DFT results

With DFT-r2SCAN, we obtain for Sr2Zn2In2GaSn3 [C2] a volume of 26.0 Å3/atom. Calculations on AgInGeTe2S2 [C2] with PET-OMat-S (machine-learned potential) yield a volume of 30.1 Å3/atom. With DFT-HSE06, we obtain for InAl5As3P3 [P3m1] (-2% biaxial strain in the (0001) plane) a volume of 21.9 Å3/atom. Calculations on CsSnGaCl6 [P312] with r2SCAN+SOC yield a volume of 34.9 Å3/atom. With PET-MAD-S 1.6 (machine-learned potential), we obtain for Ra2SeF2 [I4/mmm] a volume of 27.7 Å3/atom. Calculations on Hf2SnS2Se4 [P3m1] (-3% biaxial strain in the (0001) plane) with optB86b-vdW yield a volume of 23.3 Å3/atom. Calculations on CaLa2TiO6 [R-3] with DFT-HSE06 yield a volume of 13.6 Å3/atom. With DFT-PBEsol, we obtain for In2Al3GaAs4P2 [Cm] (at 2 GPa) a volume of 23.0 Å3/atom. Calculations on ordered HgSe0.75Te0.25 [R-3m] with DFT-PBEsol yield a volume of 23.8 Å3/atom. Calculations on AgCoSe2 [I-42d] with BEEF-vdW yield a volume of 23.8 Å3/atom. Calculations on Ca4N2ClI [P-6m2] with DFT (LDA) yield a volume of 19.5 Å3/atom. With DFT-PBEsol, we obtain for Hg2Zn2TeS3 [Cm] a volume of 24.1 Å3/atom. Calculations on Zr2TiSe6 [C2/m] with rVV10 yield a volume of 24.9 Å3/atom. With DFT (LDA), we obtain for In2B3As2Sb3 [Imm2] a volume of 21.5 Å3/atom. With DFT-PBEsol, we obtain for Li2CaMgBr4Cl2 [P1] (-2% uniaxial strain along [010]) a volume of 23.8 Å3/atom. When Zr3In (Pm-3m) is measured, the volume is 22.18 Å³/atom (diffraction). With DFT-HSE06, we obtain for Zr3In [P6_3/mmc] a volume of 22.4 Å3/atom.